Computed values

When HfVO4 (P21) (no spin) is calculated with PBE, the length of lattice vector a is 4.945 Å, the b is 5.048 Å, the c is 5.085 Å, the D_calc is 7.792 g/cc and the mean nearest-neighbour distance is 1.978 Å.
When Ge2SiC (P-4m2) (-1% biaxial strain in the (001) plane) is calculated with PBEsol, the out-of-plane strain normal to (001) is 0.729 %.
We ran PW91 on ScGaAlN3 (I4mm) and found that its hole effective mass mh* harmonically averaged over directions is 0.329 mₑ.
We ran PBEsol on SiSe2 (C2) and found that its effective mass of electrons is 0.47 mₑ.
We ran GFN1-xTB (tight binding) on GeSi5N8 (Pm) (-4.5% biaxial strain in the (001) plane) (remark: doubtful) and found that its hole effective mass mh* harmonically averaged over directions is 2.415 mₑ.
We ran PBE on a nanosheet of SnSe (+3% biaxial strain in its plane) and found that its elastic strain energy is 11.14 meV per atom and its average in-plane stress σ2D (+ tensile, − compressive) is 1.106 N/m.
We ran GW (G0W0@LDA) on 1T-SnS2 and found that its computed smallest valence-to-conduction band gap at the same k-point is 2.570 eV. Experiment gives SnS2 (P-3m1) a smallest direct gap of 2.88 eV (CdI2 type (C6), direct transition, optical absorption).
When ZnGa2S4 (Ama2) is calculated with PET-MAD-S 1.6 (machine-learned potential), the enthalpy of formation is -0.91 eV/atom.
When CaPbAl4Se8 (P422) is calculated with PBE, the computed energy gap is 2.45 eV.
When Mo5B2Si (T2) (at 10 GPa) is calculated with PET-MAD-S 1.6 (machine-learned potential), the V/N is 12.1 Å³ per atom. In the lab, Mo5B2Si (I4/mcm) at ambient pressure shows a volume of 12.47 Å³/atom (diffraction).
When GeSc2SeTe3 (Imm2) is calculated with HSE06, the computed energy gap is 0.76 eV.
When Fe2CoNi (Fm-3m) (at 6 GPa) is calculated with r2SCAN, the magnetization M is 2.14 μB/atom.